Crystal & Symmetry & Case & Functional & Remark & Result & measured \\
\hline
Ge$_2$BiGaTe$_5$ & P3m1 & P3m1 order with 10% unlike pairs & SCAN & - & DOS within ~0.4 eV of E$_F$ 0.322 states/eV per atom & - \\
Ag$_3$Co$_3$Sn$_2$ & R3m & spins alternating (10-10) planes & DFT (PBE) & - & DOS within ~0.4 eV of E$_F$ 0.835 states/eV per atom; largest atomic spin magnetic moment 1.392 Bohr magnetons; ΔE vs. the FM-initialized calculation -0.55 meV per Co atom & - \\
Cs$_3$BrI$_2$ & C2/m & at 3 GPa & DFT (PBEsol) & - & longest Br–neighbour distance in the first coordination sphere 3.612 Å; volumetric strain -13.86 % & - \\
fluorite IrO2 & Fm-3m & - & DFT (r2SCAN) & - & ΔE$_f$ -0.51 eV/atom & IrO2 (P42/mnm): formation enthalpy -240.2 kJ/mol, or -0.8298 eV/atom \\
SnZrO$_3$ & P4mm & - & SevenNet-l3i5 (machine-learned potential) & - & lowest optical phonon frequency at Γ (imaginary shown as negative) -121.9 1/cm & - \\
InTe & - & nanosheet, +2% biaxial strain in its plane & r2SCAN+rVV10 & - & electron affinity χ 4.01 eV & - \\
TaSbO$_5$ & P1 & P1 order with 67% unlike pairs & MACE-MPA-0 (machine-learned potential) & - & Voigt–Reuss–Hill shear modulus 81.17 GPa; Young's modulus (Voigt–Reuss–Hill average) 211.9 GPa; highest Gamma-point phonon wavenumber of the calculated cell 918.4 1/cm; ν (Hill average) 0.305; polycrystalline longitudinal elastic wave velocity v$_l$ 6.739 km s⁻¹; transverse sound velocity v$_t$ of the polycrystalline aggregate 3.567 km s⁻¹ & - \\
HfGeO$_4$ & C2/m & - & DFT (PBEsol) & - & volume 12.8 Å3/atom & HfGeO4 (I41/a): volume 10.34 Å³/atom (diffraction) \\
CdI2 & - & sheet & DFT (PBE) & - & ionization potential (IP) 6.41 eV & - \\
Li$_6$TeO$_6$ & R$\bar{3}$ & +3.6% biaxial strain in the (0001) plane, other dimensions held & DFT (PBE) & - & mean nearest-neighbor separation 1.997 Å; minimum first-shell distance around Li 2.023 Å; longest Li–neighbour distance in the first coordination sphere 2.198 Å & - \\
RuIrGeSi & P4mm & -0.5% biaxial strain in the (001) plane & DFT (r2SCAN) & - & DOS within ~0.2 eV of E$_F$ 0.391 states/eV per atom; Fermi velocity averaged over the Fermi surface 5.842 10⁵ m/s; strain energy 0.727 meV per atom; mean in-plane stress σ$_∥$ (positive = tensile) -2.085 GPa & - \\
Zn$_2$SSe & P$\bar{4}$m2 & - & GW (G0W0@PBE) & - & calculated band-gap energy 2.29 eV & - \\
SnFeGe & Ima2 & spins alternating (100) planes & DFT (r2SCAN) & doubtful: it includes the strain energy of another functional's geometry & relative energy vs. the run started from ferromagnetic order 436.0 meV per Fe atom & - \\
HfZr$_2$Ti$_2$N$_5$ & R3m & +1.5% biaxial strain in the (0001) plane & DFT (PBE) & - & DOS within ~0.2 eV of E$_F$ 0.386 states/eV per atom & - \\
Hf$_3$TiS$_8$ & P$\bar{3}$m1 & - & hybrid DFT (HSE06) & - & calculated band-gap energy 1.20 eV & - \\
NiS & P4$_2$/mmc & on the lattice of PtS & DFT (PBEsol) & - & calculated band-gap energy 0.00 eV & unstrained NiS (hexagonal NiAs-type, low-temperature phase, P63/mmc): band gap 0.15 eV (single crystal, optical reflectivity) \\
As$_2$SiO$_5$ & Cmc2$_1$ & - & DFT (PBEsol) & doubtful: it includes the strain energy of another functional's geometry & ΔE$_f$ -1.74 eV/atom & - \\
Mg3CdGe2Si2N8 & P1 & on the lattice of Mg3ZnGe2Si2N8 & HSE06@PBE & - & calculated minimum direct energy gap 4.369 eV & - \\
Cs$_4$V$_2$S$_5$ & Cm & - & DFT (PBE) & doubtful & DOS within ~0.4 eV of E$_F$ 0.352 states/eV per atom; spin polarisation near the Fermi level 97.83 % & - \\
Pb$_3$ZrTi$_2$O$_9$ & P4mm & - & DFT (PBEsol) & - & calculated band-gap energy 1.63 eV & - \\
NaLaRu$_2$O$_6$ & I$\bar{4}$2m & -1.6% biaxial strain in the (001) plane & SevenNet-0 (machine-learned potential) & - & strain energy 3.477 meV per atom; mean in-plane stress σ$_∥$ (positive = tensile) -2.943 GPa & - \\
VWO$_5$ & Pmm2 & - & DFT (PBE) & - & net magnetic moment μ 0.09 μ_B/atom & - \\
Mo$_2$Si & I4/mcm & - & DFT (PBEsol) & - & theoretical density 8.541 g cm⁻³; mean nearest-neighbor separation 2.512 Å; unit-cell edge length a 5.910 Å; cell length c 4.898 Å; ⟨d⟩ from the Mo site to its 15 NNs 2.900 Å & - \\
La$_2$CoAlO$_6$ & P4/mmm & - & DFT (PBE) & - & unit-cell edge length a 3.819 Å; cell length c 7.634 Å; theoretical density 6.856 g cm⁻³; mean nearest-neighbor separation 2.062 Å & - \\